{"formula": "Sr2NbO4", "sg": "I4/mmm, tetragonal", "xc": "MACE-MPA-0 (machine-learned potential)", "lowest zone-centre optic mode frequency (negative when imaginary) [1/cm]": 62.21}
{"formula": "Sr2HgPAs", "sg": "Cmc21, orthorhombic", "xc": "PBEsol", "lowest zone-centre optic mode frequency (negative when imaginary) [1/cm]": 52.35}
{"formula": "AgGaSeSO8", "sg": "C2/m, monoclinic", "case": "C2/m order with 100% unlike pairs", "xc": "HSE06", "median optical transition energy [eV]": 12.28}
{"formula": "NbMoSnC", "sg": "P-3m1, trigonal", "xc": "PBEsol", "enthalpy of formation [eV per atom]": -0.30}
{"formula": "Ti6NiAl", "sg": "Pm-3, cubic", "case": "+0.5% biaxial strain in the (001) plane", "xc": "PET-OMAD-S (machine-learned potential)", "E(ε) − E(0) [meV per atom]": 0.516, "half-trace of the in-plane stress tensor (compression negative) [GPa]": 1.088}
{"formula": "LuInO3", "sg": "Cmc21", "xc": "HSE06+D3(BJ)", "remark": "doubtful: it includes the strain energy of another functional's geometry", "enthalpy of formation [eV per atom]": -2.67}
{"formula": "TiNiCu4Al2", "sg": "Pmmm", "xc": "SevenNet-0 (machine-learned potential)", "remark": "doubtful: it relaxed to a cell whose proportions differ from the given one's by over 8%", "compression modulus [GPa]": 135}
{"formula": "C10H22Cl4Se2Sn", "sg": "C2/c, monoclinic", "case": "at 0.5 GPa", "xc": "HSE06+D3", "calculated minimum direct energy gap [eV]": 4.004}
{"formula": "Mn2MoN", "sg": "R3m", "case": "-2% biaxial strain in the (11-20) plane", "xc": "HSE06", "magnetic moment per atom [μB per atom]": 1.22}
{"formula": "C5H5Br2N", "sg": "Pca21, orthorhombic", "case": "at 1.5 GPa", "xc": "PET-MAD-S 1.6+D3(BJ) (machine-learned potential)", "mean atomic volume [Å^3/atom]": 12.0, "observed": "C5H5Br2N (Pca21) at ambient pressure: volume 13.58 Å³/atom (297 K, diffraction)"}
{"formula": "BaHg2P2", "sg": "P-3m1, trigonal", "xc": "PBEsol", "lowest zone-centre optic mode frequency (negative when imaginary) [1/cm]": 43.28}
{"formula": "C6H12Se2", "sg": "P-1, triclinic", "case": "at 0.5 GPa", "xc": "r2SCAN+D3(BJ)", "calculated bandgap [eV]": 1.89}
{"formula": "C6H6IP", "sg": "P21/m, monoclinic", "case": "-1.6% uniaxial strain along [010]", "xc": "optB88-vdW", "electron band mass [m_e]": 1.16}
{"formula": "chalcopyrite cadmium silicon arsenide", "case": "+2% uniaxial strain along [001], other dimensions held", "xc": "HSE06", "mean nearest-neighbour distance [Å]": 2.450, "shortest As–X distance (X in the first shell) [Å]": 2.379, "longest As–neighbour distance in the first coordination sphere [Å]": 2.664}
{"formula": "SnPS3", "sg": "R-3, rhombohedral", "xc": "LDA", "remark": "doubtful", "electron band mass [m_e]": 0.94}
{"formula": "ZrTiTa12W2", "sg": "Fm-3", "case": "+3% uniaxial strain along [110]", "xc": "r2SCAN", "density ρ [g/cm³]": 15.09, "mean nearest-neighbour distance [Å]": 2.693, "shortest W–X distance (X in the first shell) [Å]": 2.893, "longest W–neighbour distance in the first coordination sphere [Å]": 3.031, "avg. transverse strain ε_T [%]": -1.110}
{"formula": "GaAl4N5", "sg": "I-4, tetragonal", "case": "+2% uniaxial strain along [110]", "xc": "GW (G0W0 from r2SCAN)", "calculated minimum direct energy gap [eV]": 5.176}
{"formula": "SnGe", "sg": "F-43m", "xc": "r2SCAN", "mean atomic volume [Å^3/atom]": 28.8}
{"formula": "F (fluorine)", "sg": "R-3m, rhombohedral", "case": "at 2 GPa", "xc": "r2SCAN+D4", "electron band mass [m_e]": 1.51}
{"formula": "tetragonal CHN", "sg": "I4mm", "case": "at 2 GPa", "xc": "HSE06+D3", "mean atomic volume [Å^3/atom]": 11.4}
{"formula": "C18H4Cl4As4S4", "sg": "P-1, triclinic", "case": "at 2 GPa", "xc": "r2SCAN+D3(BJ)-ATM", "mean atomic volume [Å^3/atom]": 14.3}
{"formula": "Pd9Pb2Ge", "sg": "P-3m1, trigonal", "xc": "PBEsol", "enthalpy of formation [eV per atom]": -0.32}
{"formula": "ZrTiMoN3", "sg": "I4mm", "xc": "SCAN", "calculated bandgap [eV]": 0.00}
{"formula": "In4AlN4As", "sg": "R3m, rhombohedral", "case": "+2.4% uniaxial strain along [0001], other dimensions held", "xc": "r2SCAN", "mean nearest-neighbour distance [Å]": 2.148, "shortest Al–X distance (X in the first shell) [Å]": 1.882, "longest Al–neighbour distance in the first coordination sphere [Å]": 2.120}